Calculated properties

| crystal | space group | functional | result | measured |
|---|---|---|---|---|
| monoclinic PtCoPr2O6 | P2_1/c | r2SCAN+U shifted to the HSE06 gap | long-wavelength refractive index 2.33; high-frequency dielectric constant 5.41; index of refraction at 589 nm 2.42; birefringence Δn at long wavelengths 0.035; birefringence at 589 nm 0.041; Abbe value 17 | - |
| monoclinic MoLiKO4 | Cc | r2SCAN shifted to the HSE06 gap | long-wavelength refractive index 1.74; high-frequency dielectric constant 3.01; index of refraction at 589 nm 1.77; birefringence Δn at long wavelengths 0.005; birefringence at 589 nm 0.005; Abbe value 34 | - |
| monoclinic Al2ZnCl8 | C2/m | r2SCAN+rVV10 shifted to the HSE06 gap | long-wavelength refractive index 1.70; high-frequency dielectric constant 2.90; index of refraction at 589 nm 1.72; birefringence Δn at long wavelengths 0.041; birefringence at 589 nm 0.044; Abbe value 47 | - |
| monoclinic Ca2K3SbO6 | C2/m | r2SCAN shifted to the HSE06 gap | long-wavelength refractive index 1.75; high-frequency dielectric constant 3.08; index of refraction at 589 nm 1.78; birefringence Δn at long wavelengths 0.031; birefringence at 589 nm 0.034; Abbe value 41 | - |
| perovskite CdVO3 | Pnma | r2SCAN+U shifted to the HSE06 gap | long-wavelength refractive index 2.58; high-frequency dielectric constant 6.63; index of refraction at 589 nm 2.91; birefringence Δn at long wavelengths 0.255; birefringence at 589 nm 0.508; photon energy at which the direct absorption coefficient reaches 1 μm⁻¹ 1.95 eV | - |
| monoclinic ZnAgF4 | P2_1/c | r2SCAN shifted to the HSE06 gap | long-wavelength refractive index 1.77; high-frequency dielectric constant 3.14; index of refraction at 589 nm 1.90; birefringence Δn at long wavelengths 0.185; birefringence at 589 nm 0.259; Abbe value 4.9 | - |
| RbKCdBr4 | P21/m | r2SCAN+rVV10 shifted to the HSE06 gap | long-wavelength refractive index 1.72; high-frequency dielectric constant 2.95; index of refraction at 589 nm 1.75; birefringence Δn at long wavelengths 0.019; birefringence at 589 nm 0.019; Abbe value 30 | - |
| GdHAt2 | P63/mmc | r2SCAN+rVV10 shifted to the HSE06 gap | long-wavelength refractive index 2.40; high-frequency dielectric constant 5.77; index of refraction at 589 nm 2.52; birefringence Δn at long wavelengths 0.007; birefringence at 589 nm 0.003; Abbe value 16 | - |
| triclinic Rb2Cu(H2P2O7)2·2H2O | P-1 | r2SCAN shifted to the HSE06 gap | long-wavelength refractive index 1.48; high-frequency dielectric constant 2.18; index of refraction at 589 nm 1.48; birefringence Δn at long wavelengths 0.041; birefringence at 589 nm 0.043; Abbe value 96 | - |
| tetragonal OsN5H12OCl3 | I4mm | r2SCAN+rVV10 shifted to the HSE06 gap | long-wavelength refractive index 1.85; high-frequency dielectric constant 3.42; index of refraction at 589 nm 1.90; birefringence Δn at long wavelengths 0.439; birefringence at 589 nm 0.511; Abbe value 24 | - |
| triclinic C22H18Cl2N2Pd | P-1 | r2SCAN+rVV10 shifted to the HSE06 gap | long-wavelength refractive index 1.88; high-frequency dielectric constant 3.54; index of refraction at 589 nm 1.94; birefringence Δn at long wavelengths 0.362; birefringence at 589 nm 0.413; Abbe value 20 | - |
| trigonal YF3 | P-3c1 | r2SCAN shifted to the HSE06 gap | long-wavelength refractive index 1.59; high-frequency dielectric constant 2.52; index of refraction at 589 nm 1.60; birefringence Δn at long wavelengths 0.008; birefringence at 589 nm 0.009; Abbe value 99 | YF3 (Pnma): refractive index 1.46 (at 2500 nm), electronic permittivity 2.289 (along a, 295 K, polarized infrared reflectance) |